First-principles data

formula & space group & case & expt. & functional & remark & result \\
\hline
LaRhAl$_{4}$ & Pmma & no spin & - & r2SCAN meta-GGA & - & mass density 5.06 g/cm3; cohesive energy per atom 4.69 eV atom⁻¹; electronic DOS g(E$_{F}$) 0.219 per eV per atom \\
LaHCl$_{2}$ & P6$_{3}$/mmc & - & - & DD-r2SCANH with spin-orbit coupling & - & theoretical band gap 7.28 eV \\
SrV$_{2}$O$_{6}$ & C2/m & - & - & r2SCAN+rVV10 & - & mass density 3.84 g/cm3; energy above the convex hull of competing phases 26 meV atom⁻¹; cohesive energy per atom 6.05 eV atom⁻¹ \\
Lu$_{3}$IrO$_{6}$ & R$\bar{3}$ & - & - & r2SCAN meta-GGA & - & net magnetization 0.00 Bohr magnetons per atom \\
Fe$_{2}$AlSi & Fm$\bar{3}$m & - & - & r2SCAN meta-GGA & the magnetic order is undecided & largest local moment 0.20 μB; saturation magnetic polarisation J$_{s}$ 0.10 T; absolute DOS spin polarization at E$_{F}$ 54 %; energy advantage of parallel spin alignment over the best alternative arrangement 3 meV per magnetic atom \\
LuPd$_{2}$Sn & Fm$\bar{3}$m & - & - & DFT (PBE) & - & mass density 11.05 g/cm3; energy above the convex hull of competing phases -40 meV atom⁻¹; cohesive energy per atom 4.55 eV atom⁻¹; electronic DOS g(E$_{F}$) 0.43 per eV per atom \\
β-Si3N4 & P63/m & - & density 3.19 g/cm³ (β, hexagonal, theoretical density) & DFT (PBEsol) & - & mass density 3.18 g/cm3 \\
elpasolite K$_{2}$LiScF$_{6}$ & - & - & - & r2SCAN meta-GGA & - & net magnetization 0.00 Bohr magnetons per atom \\
CsCd$_{2}$Se$_{3}$ & C2 & - & - & r2SCAN+rVV10 & - & volume per atom 32.9 A^3/atom \\
double perovskite Sr$_{2}$LuNbO$_{6}$ & - & - & - & r2SCAN meta-GGA & - & ΔE$_{f}$ -3.40 eV atom⁻¹ \\
Li$_{9}$Fe$_{5}$O$_{14}$ & C2 & - & - & r2SCAN+U & - & ΔE$_{f}$ -1.86 eV atom⁻¹ \\
MnTiF$_{6}$ & R$\bar{3}$ & - & - & r2SCAN+U & - & theoretical band gap 2.79 eV \\
TlLu$_{2}$Cl$_{7}$ & R3 & - & - & HSE06 hybrid DFT & - & net magnetization 0.00 Bohr magnetons per atom \\
NaSrP & P63/mmc & - & - & r2SCAN meta-GGA & - & mass density 3.11 g/cm3; energy above the convex hull of competing phases 84 meV atom⁻¹; cohesive energy per atom 2.99 eV atom⁻¹ \\
Mg$_{3}$ZrSe$_{4}$ & R$\bar{3}$m & - & - & r2SCAN+rVV10 & - & ΔE$_{f}$ -1.38 eV atom⁻¹ \\
NaFeF$_{3}$ & R$\bar{3}$ & - & - & r2SCAN meta-GGA & the magnetic order is undecided & net magnetization 0.80 Bohr magnetons per atom \\
ZrBr & C2/m & - & ZrBr (R-3m): volume 24.86 Å³/atom (diffraction) & DFT (PBE) & - & volume per atom 26.7 A^3/atom \\
Cs$_{2}$CdI$_{4}$ & I$\bar{4}$2m & - & - & HSEsol & - & theoretical band gap 4.07 eV \\
TlP6Cl & Pc & - & - & r2SCAN+rVV10 & - & mass density 3.75 g/cm3; cohesive energy per atom 3.36 eV atom⁻¹ \\
Cr$_{2}$IrN & P$\bar{6}$m2 & - & - & r2SCAN meta-GGA & - & volume per atom 11.2 A^3/atom \\
CsKV$_{2}$F$_{6}$ & P6$_{3}$/mmc & - & - & r2SCAN+U & - & volume per atom 15.9 A^3/atom \\
CsLiCd$_{3}$O$_{4}$ & Cm & gap: HSE06, wavelength: 450, thickness: 500 & - & an independent-particle absorption spectrum (r2SCAN, shifted to HSE06's gap) & - & theoretical optical absorption edge minus bandgap 0.12 eV; refractive index at a wavelength of 450 nm 2.22; birefringence value (Δn) at λ = 450 nm 0.088 \\
Gd$_{2}$O$_{2}$Se & P$\bar{3}$m1 & - & optical gap 3.6 eV (roughly, at an unstated temperature, on a powder) & DFT (PBE) & - & theoretical band gap 1.62 eV \\
ZnGa$_{2}$GeAs$_{4}$ & I$\bar{4}$ & - & - & r2SCAN meta-GGA & - & theoretical band gap 0.49 eV \\
Pd$_{2}$USi$_{2}$ & I4/mmm & - & volume 17.67 Å³/atom (diffraction) & r2SCAN meta-GGA & - & volume per atom 17.2 A^3/atom \\
MgNi2Ga & Fm-3m & - & - & r2SCAN meta-GGA & - & volume per atom 12.5 A^3/atom \\
LiAuHfTe$_{3}$ & P2$_{1}$/m & - & - & r2SCAN meta-GGA & - & volume per atom 28.1 A^3/atom \\
YPdIn & P-62m & - & - & the RPA on formation and cohesion (on PBEsol's orbitals) & - & RPA cohesive energy 4.20 eV atom⁻¹ \\
IrVO4 & Pnc2 & - & - & r2SCAN+rVV10 & - & mass density 8.46 g/cm3; energy above the convex hull of competing phases 30 meV atom⁻¹; cohesive energy per atom 5.80 eV atom⁻¹ \\
EuIn4 & C2/m & - & volume 27.29 Å³/atom (diffraction) & r2SCAN meta-GGA & - & volume per atom 27.7 A^3/atom \\
RbNbF$_{6}$ & R$\bar{3}$ & - & - & DD-r2SCANH with spin-orbit coupling & - & offset of the lowest direct gap above the band gap computed with DD-r²SCANH 0.02 eV \\
D03-type V$_{3}$Ga & - & - & - & r2SCAN meta-GGA & - & largest local moment 1.84 μB; saturation magnetic polarisation J$_{s}$ 0.00 T; energy advantage of parallel spin alignment over the best alternative arrangement -233 meV per magnetic atom \\